| Formula | Space group | System | Functional | Remark | Theoretical band-gap energy [eV] | experimental value |
|---|---|---|---|---|---|---|
| r-BN | R3m | +3% uniaxial strain along [11-20] | TPSSh | - | 4.85 | unstrained BN (3-layer polytype, R3m): optical gap 5.95 eV (8 K, micro-photoluminescence) |
| Ge2RuNbO6 | R3 | - | HSE06 | doubtful | 0.30 | - |
| monoclinic ordered Rb0.5Cs0.25K0.25AgTe | C2/m | - | r²SCAN | - | 0.91 | - |
| orthorhombic BaSi6N8O | Imm2 | at 3 GPa | HSE06 | - | 5.59 | - |
| monoclinic ScO2 (scandium dioxide) | C2/m | -1.5% uniaxial strain along [100] | r2SCAN0 | - | 6.34 | - |
| tetragonal Ti2AgIn | P4/mmm | - | HISS | - | 0.00 | - |
| monoclinic Ti2N2O | C2/m | on the lattice of Hf2N2O | PBEsol | - | 1.30 | - |
| rhombohedral CaZn2SO6 | R-3 | - | DD-r2SCANH | - | 6.15 | - |
| Sc3Sb2Se | Immm | -3.6% uniaxial strain along [100], other dimensions held | r2SCAN+SOC | - | 0.00 | - |
| K2AuBr2Cl2 | Cmmm | -1.5% biaxial strain in the (001) plane | PBEsol | - | 0.00 | - |
| Sr2Al3 | Fdd2 | - | HSE06 | - | 0.00 | - |
| rhombohedral SrTl2O2 | R-3m | - | evGW0@r2SCAN | - | 2.07 | - |
| trigonal InGaAlN3 | P3m1 | at 10 GPa | r2SCANh | - | 2.04 | - |
| cubic Pd2AgZn | Fm-3m | at 16 GPa | rSCAN | - | 0.00 | - |
| Sc4SnO8 | C2/m | - | DD-r2SCANH | - | 6.65 | - |
| monoclinic Zr3Ti6CN2 | C2/m | - | MS-PBEl | - | 0.00 | - |